Calculated properties

compound	space group	experiment	theory	average volume per atom [A^3/atom]
C19H14Cl3N2ORh	No. 2	-	r2SCAN+rVV10	11.0
Ti2NbNi2Al5	P4/mbm	-	r2SCAN meta-GGA	14.7
Li4FeNbTe2O12	No. 1	-	r2SCAN+U	10.2
La4PtTe3	No. 65	-	r2SCAN+rVV10	32.5
Zr	No. 166	Zr (Im-3m): volume = 23.72 Å³/atom (diffraction)	r2SCAN meta-GGA	23.6
PbV(OH)2F3	P-1	-	r2SCAN+U+rVV10	11.4
Pt2AgGa2	No. 127	-	r2SCAN meta-GGA	15.8
KCu2AsBr6	R-3	-	r2SCAN+rVV10	29.6
K7NbP4	No. 31	-	r2SCAN+rVV10	29.7
Sb2O2BrCl	No. 99	-	r2SCAN+rVV10	18.7
Sr2CrBr6	No. 14	-	r2SCAN+U+rVV10	29.3
Na3H2I	No. 71	-	r2SCAN meta-GGA	20.3